First-principles data

- ordered CdSe0.8Te0.2 in I-4m2: optB88-vdW cell volume per atom 31.2 Å3/atom
- Ta3Hf2C5 in R-3m, -2% biaxial strain in the (0001) plane: SevenNet-l3i5 (machine-learned potential) cell volume per atom 11.5 Å3/atom
- columbite TiO2, +0.5% uniaxial strain along [001]: GFN1-xTB (tight binding) cell volume per atom 9.2 Å3/atom [observed: unstrained TiO2 (P42/mnm): volume = 10.38 Å³/atom (diffraction)]
- BiSb3Te6 in R3m: PET-OMAD-S+D3(BJ) (machine-learned potential) cell volume per atom 30.1 Å3/atom
- In2S3 in R-3c, +2.4% biaxial strain in the (0001) plane: revPBE+D3 cell volume per atom 23.0 Å3/atom [observed: unstrained In2S3 (R-3c): volume = 21.83 Å³/atom (diffraction)]
- SnPbSi2Ge4 in I-4, -2% biaxial strain in the (001) plane: GFN1-xTB (tight binding) cell volume per atom 25.6 Å3/atom
- Ruddlesden-Popper TiSr2O4 in I4/mmm: GGA-PBE cell volume per atom 13.9 Å3/atom [observed: volume = 13.58 Å³/atom (diffraction)]
- InScYN3 in P3m1: GGA-PBEsol cell volume per atom 12.6 Å3/atom
- Ta3NbP4 in Pmm2: GGA-PBE cell volume per atom 16.0 Å3/atom
- Co4CdO5 in I-4m2: r²SCAN cell volume per atom 12.5 Å3/atom
- TlYS2 in P6_3/mmc: r²SCAN cell volume per atom 26.2 Å3/atom
- MoWS2Se2 in Cm: PET-OMAD-S+D3(BJ) (machine-learned potential) cell volume per atom 17.5 Å3/atom
- Zr3HfC3N in R3m: PET-OMAD-S (machine-learned potential) cell volume per atom 12.4 Å3/atom
- 211 MAX phase AlTi2C, at 3 GPa: GGA-PBEsol cell volume per atom 13.4 Å3/atom
- SnSi11 in P3m1: GGA-PBEsol cell volume per atom 21.1 Å3/atom
- WMoO6 in P21/m: GGA-PBE cell volume per atom 14.5 Å3/atom